GdPS<sub>4</sub> (gadolinium thiophosphate) (I4<sub>1</sub>/acd, tetragonal); r²SCAN; mean atomic volume: 23 Å^3/atom; vs lab value: volume = 22.82 Å³/atom (diffraction)
Rb2NpBr4F2 (C2/m); r²SCAN+rVV10; computed band gap: 1.8 eV